{"formula": "CuV₄Te₈ (001)", "sg": "F-43m, no. 216", "case": "slab thickness = 10.7 Å", "xc": "HSE06 hybrid DFT", "density of states within about 0.2 eV of the Fermi level [states/eV per atom]": 0.301, "spin polarisation near the Fermi level [%]": 6.62, "largest spin moment on one atom [μB]": 2.109}
{"formula": "LaScAgGa", "sg": "F-43m", "case": "(110) surface, 5.1 Å film", "xc": "GGA-PBEsol", "work function [eV]": 2.83}
{"formula": "ordered Ba₀.₅Sr₀.₅AuAs₀.₇₅P₀.₂₅", "sg": "C2, no. 5", "xc": "r2SCAN meta-GGA", "energy of formation [eV per atom]": -0.96}
{"formula": "RuAl2", "sg": "Fddd", "xc": "evGW0@r2SCAN", "computed widest gap near the Fermi level [eV]": 1.171, "computed gap between filled and empty levels [eV]": 1.171, "lab value": "band gap 0.3 eV (polycrystal, 95% dense, Arrhenius fit of resistivity above 500 K)"}